Calculated properties

Q: What does HSE06@PBE give for Ge2HfSnO6 (space group I4mm) (at 6 GPa)?
A: The calculated band gap is 2.64 eV.

Q: What does MACE-MPA-0+D3(BJ) (machine-learned potential) give for tetragonal CaAl2ZrO6 (space group No. 123)?
A: The volume is 9.8 Å³/atom.

Task: estimate the GGA-PBEsol result for monoclinic TiIr3O8 (space group No. 12) (at 5 GPa).
Answer: volume 10.3 Å³/atom

Q: What does r2SCAN meta-GGA give for Zn4SeTe3 (space group Pm)?
A: The volume is 27.1 Å³/atom.

Q: What does PET-MAD-S 1.6+D3(BJ) (machine-learned potential) give for monoclinic InB5N3Sb3 (space group No. 5)?
A: The volume is 18.5 Å³/atom.

Q: What does GGA-PBEsol give for a two-dimensional (2D) nanosheet of NiBr2 (+1% in-plane uniaxial strain perpendicular to the shortest lattice vector)?
A: The electron affinity is 5.19 eV.

Task: estimate the r2SCAN meta-GGA result for hexagonal MoSTe (space group No. 186).
Answer: calculated smallest direct gap 1.460 eV

Task: estimate the GGA-PBE result for orthorhombic PbRuO3 (space group No. 74).
Answer: volume 12.6 Å³/atom

Task: estimate the PET-OMat-S (machine-learned potential) result for orthorhombic AgCuS (space group No. 63) (at 5 GPa).
Answer: volume 17.0 Å³/atom
Experiment gives AgCuS (Cmcm) at ambient pressure a volume of 18.00 Å³/atom (diffraction).

Q: What does HSE06@PBE give for ice VIII (H2O) (space group No. 141) (+0.5% biaxial strain parallel to (001))?
A: The calculated smallest direct gap is 7.513 eV.
In experiments on unstrained H2O (ice, P63/mmc), the optical gap is 7.4 eV (ultraviolet absorption edge).

Task: estimate the DFT-LDA result for cubic ZrSiO4 (space group No. 216) (remark: doubtful).
Answer: hole mass (harmonic mean over directions) 1.968 m_e

Q: What does HSE06@PBE give for zinc-blende GaP (space group No. 216) (same cell size and shape as AlP)?
A: The calculated band gap is 2.30 eV.
As measured, unstrained GaP (zincblende, F-43m) has a band gap of 2.25 eV (indirect).

Task: estimate the GGA-PBEsol result for monoclinic Hf4Ti3N7 (space group No. 12) (uniaxial strain ε = -2% along [010]).
Answer: density of states within about 0.4 eV of the Fermi level 0.354 states/eV per atom, energy relative to the unstrained cell 5.812 meV/atom and uniaxial stress, positive in tension -8.872 GPa

Q: What does DFT-LDA give for tetragonal Zn2SSe (space group No. 115) (uniaxial strain ε = +2.4% along [001])?
A: The calculated band gap is 1.45 eV.

Q: What does WC give for a two-dimensional (2D) nanosheet of VSnS4 (biaxial strain ε∥ = +2%)?
A: The density of states within about 0.2 eV of the Fermi level is 0.412 states/eV per atom, the spin polarisation near the Fermi level is 59.76 % and the largest spin moment on one atom is 0.683 μB.

Q: What does GGA-PBEsol give for rhombohedral Co4GeSi3 (space group No. 146) (+1.5% biaxial strain parallel to (0001))?
A: The energy relative to the unstrained cell is 6.195 meV/atom and the mean in-plane stress, positive in tension is 5.928 GPa.

Q: What does GGA-PBEsol give for monoclinic Sn6SSe2Te3 (space group No. 12) (+2% biaxial strain parallel to (001))?
A: The volume is 28.6 Å³/atom.

Task: estimate the rSCAN result for alpha-BiFeO3 (+3% strain along [0001], no Poisson relaxation) (remark: not the ground state).
Answer: calculated band gap 0.85 eV

Q: What does GGA-PBEsol give for rhombohedral BaSnTe2 (space group No. 166)?
A: The formation energy is -0.96 eV/atom.

Q: What does GGA-PBE give for HfMoN2 (space group P-3m1) (-1% biaxial strain in the (11-20) plane)?
A: The lattice constant a is 2.945 Å, the lattice constant c is 5.737 Å, the density is 11.56 g/cm³, the mean distance to the nearest neighbour is 2.218 Å, the shortest distance from Hf to its first shell of neighbours is 2.247 Å and the longest distance from Hf to its first shell of neighbours is 2.251 Å.

Q: What does PET-MAD-S 1.6 (machine-learned potential) give for hexagonal Hf2Ti2AlN3 (space group No. 194)?
A: The volume is 12.5 Å³/atom.

Task: estimate the GGA-PBEsol result for tetragonal GeHfO4 (space group No. 113).
Answer: static dielectric constant 24.2

Q: What does optB88-vdW give for hexagonal Ge3Si3N8 (space group No. 174) (+0.5% biaxial strain parallel to (0001)) (remark: doubtful)?
A: The hole mass (harmonic mean over directions) is 4.236 m_e.

Task: estimate the PET-OMat-S (machine-learned potential) result for monoclinic Zn5HgSTe5 (space group No. 8).
Answer: formation energy -0.43 eV/atom